Calculated properties

| Formula | Symmetry | System | Theory | Remark | Volume per atom [Å³/atom] | experiment |
|---|---|---|---|---|---|---|
| LiSc4Ir2 intermetallic | R-3m | - | PET-OMat-S (machine-learned potential) | - | 19.3 | - |
| TbRu2GeC | Cmcm | - | PET-OMat-S (machine-learned potential) | - | 15.8 | - |
| CdCuO2 | I-42d | - | SevenNet-0 (machine-learned potential) | - | 14.2 | - |
| Au2CuIn intermetallic | Fm-3m | - | DFT-r2SCAN | - | 17.0 | - |
| Pd5AuSn3 intermetallic | P63/mcm | 7.5 GPa | PET-OMAD-S (machine-learned potential) | - | 16.0 | - |
| CuAgAl2S3Te | P1 | ordering with P1 symmetry, 50% of pairs unlike | DFT-PBEsol | - | 21.6 | - |
| Mg2LaNi | Cmcm | - | DFT-PBEsol | - | 21.6 | volume = 22.75 Å³/atom (diffraction) |
| C46H26Br6N8O12 | P-1 | - | rVV10 | - | 11.3 | - |
| WTi2Se6 | P-31m | - | DFT-r2SCAN | - | 21.7 | - |
| SnBrCl | Cmmm | - | PET-MAD-S 1.6 (machine-learned potential) | - | 34.1 | - |
| Cu2PtNiAl4 intermetallic | P4/mmm | - | MACE-MPA-0 (machine-learned potential) | - | 13.1 | - |
| LuF3 | Pm-3m | - | r2SCAN+D4 | - | 19.5 | - |
| CuAsTe | Pbcn | - | PET-OMat-S (machine-learned potential) | - | 25.4 | - |
| palladium platinum germanide (PdPtGe) | P63mc | (0001) biaxial strain, ε = -2.4% | DFT-PBEsol | - | 15.6 | - |
| C7H3F2N | P21/m | 6 GPa | rVV10 | - | 9.0 | C7H3F2N (P21/m) at ambient pressure: volume = 11.80 Å³/atom (172 K, diffraction) |
| MgTi3Ru4 intermetallic | R-3m | (0001) biaxial strain, ε = -1% | DFT-HSE06 | - | 14.1 | - |
| yttrium carbide (Y3C2) | R-3m | (11-20) biaxial strain, ε = +0.8% | DFT-PBEsol | - | 20.9 | - |
| ordered Hg0.2Zn0.8Te | R3m | under uniaxial strain of -1% in the [0001] direction | DFT-r2SCAN | - | 29.7 | - |
| Zr2NbReS8 | Imm2 | -1.5% uniaxial strain along [001] | r2SCAN+D3(BJ) | - | 20.1 | - |
| zinc lutetium aluminum selenide (ZnLuAlSe4) | I-4 | - | DFT-PBEsol | - | 26.4 | - |
| CoPt7 | Fm-3m | no spin | DFT-PBEsol | - | 14.5 | - |
| ordered AlAs0.25Sb0.75 | I-42m | - | PET-OMat-S (machine-learned potential) | - | 28.4 | - |
| vanadium ruthenium molybdenum nitride (VRu2MoN4) | P3m1 | - | PET-OMat-S (machine-learned potential) | - | 9.9 | - |
| Ag7Cu intermetallic | Pmmm | - | DFT-PBEsol | - | 16.0 | - |
| TiZnCd2In3 intermetallic | C2/m | - | DFT-HSE06 | - | 22.2 | - |
| layered perovskite strontium pyroniobate | Cmc21 | under uniaxial strain of -3% in the [100] direction | SevenNet-0 (machine-learned potential) | - | 14.5 | unstrained Sr2Nb2O7 (Cmc21): volume = 13.58 Å³/atom (diffraction) |
| strontium manganese tungsten oxide (Sr2MnWO6) | P21/c | - | DFT-r2SCAN | not the ground state | 12.9 | volume = 12.92 Å³/atom (diffraction) |
| Ta2V3Rh intermetallic | R-3m | - | AM05 | - | 14.7 | - |
| C2H7ClN4O4Se | P-1 | - | r2SCAN+D3(BJ) | - | 10.8 | - |
| Ta8Pb intermetallic | I4/mmm | - | r2SCAN+rVV10 | - | 18.5 | - |
| Ge8SiC7 | P3m1 | - | rev-vdW-DF2 | - | 13.8 | - |
| PbMg2Se2Te | Immm | under uniaxial strain of +1.5% in the [001] direction | DFT-r2SCAN | - | 26.1 | - |